Computed values

DFT (PBE) gives CsCl-type ScIr a cell volume per atom of 16.8 Å³/atom. Experimentally, it has a volume of 16.48 Å³/atom (diffraction).
r2SCAN+D3 gives indium(III) telluride (In₂Te₃) (space group Imm2, #44) a cell volume per atom of 36.2 Å³/atom. Measurements on In2Te3 (F-43m) find a volume of 35.18 Å³/atom (diffraction).
rev-vdW-DF2 predicts that tantalum tetrachloride (TaCl₄) (space group C2/m, #12) has a cell volume per atom of 24.4 Å³/atom. As measured, it has a volume of 24.57 Å³/atom (diffraction).
vdW-DF3-opt2 predicts that Ti3SiC2 (space group P63/mmc) has a cell volume per atom of 11.9 Å³/atom. Experiment gives it a volume of 11.96 Å³/atom (diffraction).
optB86b-vdW predicts that melilite-type Sr₂CdGe₂OS₆ has a cell volume per atom of 23.9 Å³/atom.
revPBE+D3 gives layered perovskite Sr2RuO4 (space group I4/mmm) a cell volume per atom of 13.6 Å³/atom. As measured, it has a volume of 13.55 Å³/atom (100 K, diffraction).
revTPSS gives delafossite silver indium oxide (space group R3̄m, #166) a cell volume per atom of 14.8 Å³/atom. Experimentally, it has a volume of 14.63 Å³/atom (diffraction).
DFT (PBEsol) predicts that gallium antimonide-I has a cell volume per atom of 28.5 Å³/atom.
HSE06+D3 gives Zn₄Si₂O₇(OH)₂·H₂O (space group Imm2, #44) a cell volume per atom of 11.4 Å³/atom. In experiments on it, the volume is 11.48 Å³/atom (diffraction).
r2SCAN0 predicts that lithium tungstate-I has a cell volume per atom of 13.3 Å³/atom. In experiments on Li2WO4 (R-3), the volume is 13.61 Å³/atom (diffraction).
vdW-DF3-opt2 predicts that YGa₂ (space group P6/mmm, #191) has a cell volume per atom of 20.6 Å³/atom. In experiments on it, the volume is 21.05 Å³/atom (diffraction).
vdW-DF3-opt2 gives zinc antimonate (ZnSb₂O₆) (space group P4₂/mnm, #136) a cell volume per atom of 11.6 Å³/atom. Experimentally, ZnSb2O6 (P42/mnm) has a volume of 11.19 Å³/atom (diffraction).
BLYP gives 6H-perovskite Ba₃MgSb₂O₉ a cell volume per atom of 15.3 Å³/atom. Experiment gives it a volume of 14.21 Å³/atom (diffraction).
rev-vdW-DF2 predicts that AlB2-type erbium disilicide has a cell volume per atom of 18.5 Å³/atom.
DFT (PBE) predicts that strontium peroxide (SrO₂) (space group I4/mmm, #139) has a cell volume per atom of 14.4 Å³/atom. Experiment gives it a volume of 13.76 Å³/atom (diffraction).
PBE+D3 predicts that Cr₃Ir (space group Pm3̄n, #223) has a cell volume per atom of 12.3 Å³/atom. Experimentally, it has a volume of 12.85 Å³/atom (diffraction).
vdW-DF2 gives orthorhombic VIr a cell volume per atom of 14.8 Å³/atom. When it is measured, the volume is 13.67 Å³/atom (diffraction).
rVV10 gives carobbiite (potassium fluoride) a cell volume per atom of 18.7 Å³/atom. In experiments on it, the volume is 19.11 Å³/atom (diffraction).
optB86b-vdW gives chalcopyrite cadmium tin phosphide (space group I4̄2d, #122) a cell volume per atom of 25.6 Å³/atom.
r2SCAN meta-GGA predicts that Cs2HgCl4 (space group Pnma) has a cell volume per atom of 36.7 Å³/atom. In experiments on it, the volume is 35.38 Å³/atom (diffraction).
optB88-vdW gives TiBr4 (space group Pa-3) a cell volume per atom of 34.3 Å³/atom. In the lab, it shows a volume of 35.67 Å³/atom (diffraction).
revPBE+D3 gives monoclinic zinc diarsenide a cell volume per atom of 22.7 Å³/atom. Experiment gives it a volume of 23.29 Å³/atom (diffraction).
HSE06 hybrid DFT gives orthorhombic perovskite strontium hafnate (space group Pnma, #62) a cell volume per atom of 13.6 Å³/atom.
HSE06+D3 gives phenakite-type FLiBe a cell volume per atom of 10.5 Å³/atom. In the lab, it shows a volume of 10.82 Å³/atom (diffraction).
PBE0 predicts that CeCo₃B₂ (space group P6/mmm, #191) has a cell volume per atom of 11.6 Å³/atom. Measurements on CeCo3B2 (P6/mmm) find a volume of 11.23 Å³/atom (diffraction).
vdW-DF-cx predicts that chalcopyrite silver aluminum sulfide has a cell volume per atom of 20.9 Å³/atom. In experiments on it, the volume is 20.80 Å³/atom (diffraction).
r2SCAN-L predicts that Heusler Ni₂NbGa has a cell volume per atom of 13.2 Å³/atom.
HSE06+D3 gives RhPb (space group P6/mmm, #191) a cell volume per atom of 19.8 Å³/atom. In the lab, it shows a volume of 20.61 Å³/atom (diffraction).
vdW-DF2 gives orthorhombic palladium disulfide a cell volume per atom of 22.2 Å³/atom. When it is measured, the volume is 18.99 Å³/atom (diffraction).
r2SCAN-L gives orthorhombic Ni₄B₃ a cell volume per atom of 8.4 Å³/atom. Measurements on Ni4B3 (Pnma) find a volume of 8.36 Å³/atom (diffraction).
r2SCANh predicts that Na₂ZnGe₂Se₆ (space group I4/mcm, #140) has a cell volume per atom of 26.5 Å³/atom. In experiments on it, the volume is 25.62 Å³/atom (293 K, diffraction).
HSEsol gives LiZnPO4 (space group Cc) a cell volume per atom of 11.8 Å³/atom. Experiment gives it a volume of 12.02 Å³/atom (diffraction).